Calculated properties

Task: estimate the DFT-PBEsol result for HfWVC2 in R3m.
Answer: atomic volume 12 Å³ per atom

Task: estimate the DFT-PBE result for InSc6YN8 in C2/m, no. 12.
Answer: hole conductivity effective mass (directional harmonic mean) 0.385 m0

Q: What does PET-OMat-S (machine-learned potential) give for ordered Cd0.5Zn0.5Te in R3m, no. 160 (pressurized to 1 GPa)?
A: The atomic volume is 32 Å³ per atom.

Q: What does DFT (r2SCAN) give for AlGa3Sb2As2 in Pmm2, no. 25 (under biaxial strain of +3% in the (100) plane, other dimensions fixed)?
A: The strain energy Es is 20.43 meV per atom and the average in-plane normal stress (+ tensile, − compressive) is 4.045 GPa.

Q: What does DFT-PBE give for brownmillerite Sr2In2O5 in Ima2 (remark: doubtful)?
A: The hole conductivity effective mass (directional harmonic mean) is 0.789 m0.

Task: estimate the DFT-PBEsol result for ordered Mg0.25Zn0.75O in P3m1, no. 156.
Answer: E_f -1.8 eV atom⁻¹

Task: estimate the r2SCAN+rVV10 result for selenium (Se) in P3_121, no. 152 (remark: doubtful: it relaxed to a cell whose proportions differ from the given one's by over 8%).
Answer: atomic volume 27 Å³ per atom
When it is measured, the volume is 26.10 Å³/atom (diffraction).

Task: estimate the hybrid DFT (HSE06) result for an isolated sheet of manganese(II) chloride (MnCl2).
Answer: electron affinity 3.1 eV

Q: What does PET-OMat-S+D3(BJ) (machine-learned potential) give for Hg3SSeTe in P3m1 (remark: without LO-TO splitting)?
A: The highest-frequency Γ mode without LO–TO splitting is 258 cm⁻¹.

Task: estimate the DFT-PBE result for Mn2SO4 in P2/c, no. 13 (using the Zn2SO4 cell parameters).
Answer: largest single-site spin moment (m_max) 3.932 μ_B

Task: estimate the PET-MAD-S 1.6 (machine-learned potential) result for ordered Cs0.6Rb0.4Cl in P4/mmm, no. 123.
Answer: atomic volume 33 Å³ per atom

Q: What does DFT-PBE give for SnSiC2 in P63mc?
A: The C13 is 55.14 GPa, the C33 is 396.4 GPa and the C44 is 91.75 GPa.